First-principles data

In₂Ga₂NSb₃ in P3m1 / EV93 / DOS within ~0.2 eV of EF: 0.242 states/eV per atom
Fe6CoAl in P4/mmm / PBEsol / atomic volume: 11.2 Å^3/atom
Zr₃PtNiAgAl₃ in P6̄ / HSE06 / DOS within ~0.2 eV of EF: 0.409 states/eV per atom / VRH shear modulus G: 62.03 GPa / Hill-averaged Young's modulus: 162.3 GPa / elastic stiffness constant C11: 209.1 GPa / elastic stiffness constant C12: 101.3 GPa / elastic stiffness constant C13: 117.5 GPa
C₃S₂ in Cmce / B1WC / theoretical band gap: 2.66 eV
Nb2CrAg in P4/mmm / r²SCAN / ρ: 8.744 g/cc / average nearest-neighbour interatomic distance: 2.711 Å / lattice parameter a: 2.995 Å / lattice parameter c: 7.320 Å / Nb-site bond length averaged over the 13 nearest neighbours: 2.885 Å
C₁₆H₄F₆N₂S₂ in P1̄ / rVV10 / ΔHf: -0.39 eV/atom
ScIn₃C₃ in P6₃/mmc / SG4 / ΔHf: 0.55 eV/atom
LaFeGe3 in I4mm / PBEsol / DOS within ~0.2 eV of EF: 0.493 states/eV per atom
MoWCoNi₂Si₄ in C2 / BEEF-vdW / DOS within ~0.4 eV of EF: 0.547 states/eV per atom
SnGeSi₆ in I4̄, +1.2% biaxial strain in the (100) plane / r²SCAN / atomic volume: 22.3 Å^3/atom
A15 Nb₃Te / PBEsol / atomic volume: 17.8 Å^3/atom
C4H4N6S5 in P21/c / HSE06+D3 / theoretical band gap: 1.91 eV
Ag₃PS₄ in I4̄2m, -3% biaxial strain in the (001) plane / PET-MAD-S 1.6 (machine-learned potential) / atomic volume: 21.4 Å^3/atom [experiment: unstrained Ag3PS4 (Pmn21): volume 21.32 Å³/atom (diffraction)]
MoCo₃Si₅ in I4̄m2 / HSE06 / atomic volume: 12.9 Å^3/atom
Sn₃Ge₅Se₈ in P1 / sX-LDA (remark: doubtful: the k-points may have missed a band edge, or a crossing of bands) / theoretical band gap: 1.07 eV
Ge3Si4C5 in P3m1 / PET-OMat-S (machine-learned potential) (remark: without LO-TO splitting) / maximum zone-center phonon frequency (no LO-TO splitting): 959 cm^-1
SrAuAs in P6̄m2, -2.4% biaxial strain in the (0001) plane / r²SCAN / theoretical band gap: 0.00 eV
Nb₃Ru₃Ge₂Si in P31m / rVV10 / DOS within ~0.2 eV of EF: 0.612 states/eV per atom
In4Al2Sb3As3 in P3m1 / r²SCAN / atomic volume: 29.8 Å^3/atom
HfRh₅ in Cmmm / vdW-DF-cx (remark: doubtful: it includes the strain energy of another functional's geometry) / ΔHf: -0.46 eV/atom
SrHOBr in P63mc / r²SCAN / lattice parameter a: 4.195 Å / lattice parameter c: 10.59 Å / ρ: 3.797 g/cc / average nearest-neighbour interatomic distance: 1.842 Å
Y6ScGaN8 in P2/m / r²SCAN / directional harmonic mean hole mass ⟨1/mh*⟩⁻¹: 0.421 m₀
Hf₄InBi in Cmmm / PBEsol / DOS within ~0.2 eV of EF: 0.581 states/eV per atom
Pb3ZnSSe3 in Amm2, at 2 GPa / r²SCAN / atomic volume: 26.6 Å^3/atom
Zn₅CdSnO₈ in Immm / PBEsol / median of the optical transition energies: 7.038 eV
Na₂AuGaF₆ in C2/m / r²SCAN / atomic volume: 14.0 Å^3/atom
SiSn in P63mc, +3% biaxial strain in the (0001) plane / PET-OMAD-S (machine-learned potential) / strain energy per atom: 17.41 meV atom⁻¹ / average in-plane normal stress (+ tensile, − compressive): 3.286 GPa
HfCdMg2 in P4/mmm / r²SCAN / DOS within ~0.2 eV of EF: 0.626 states/eV per atom / average Fermi velocity: 4.822 10⁵ m/s
RbK₂P in P4/mmm, P4/mmm order with 33% unlike pairs / r²SCAN / atomic volume: 49.2 Å^3/atom
NiTi in P3̄, +3.38% shear strain between [0001] and [1-100] / r²SCAN+rVV10 / DOS within ~0.4 eV of EF: 1.076 states/eV per atom
CuCdZn₂O₄ in P3m1 / PBEsol+D3(BJ) / DOS within ~0.2 eV of EF: 0.538 states/eV per atom / maximum site-projected spin moment: 0.001 μB
NaCuBrI in P3m1 / PET-OMat-S (machine-learned potential) / atomic volume: 31.7 Å^3/atom